DFT results

We ran PET-OMAD-S (machine-learned potential) on Cs6YSc2As3Se3 (P-62m, No. 189) and found that its average volume per atom is 41.1 Å^3/atom.
We ran PBEsol on Al (Fm-3m) and found that its average volume per atom is 16.2 Å^3/atom. Experiment gives it a volume of 16.41 Å³/atom (diffraction).
We ran PBE+D3 on LiAgGa2Te4 (I-4) and found that its average volume per atom is 30.1 Å^3/atom.
When intermetallic Al2Ti (Fm-3m, No. 225) is calculated with MACE-MPA-0 (machine-learned potential), the average volume per atom is 19.2 Å^3/atom. Experimentally, Al2Ti (Cmmm) has a volume of 16.09 Å³/atom (diffraction).